Simulation summary

Measurements on unstrained K2Te (Fm-3m) find a volume of 46.50 Å³/atom (diffraction). Calculations on cubic K2Te (Fm-3m) (uniaxial strain ε = +3% along [001]) with PBEsol yield a volume of 44.9 Å³/atom.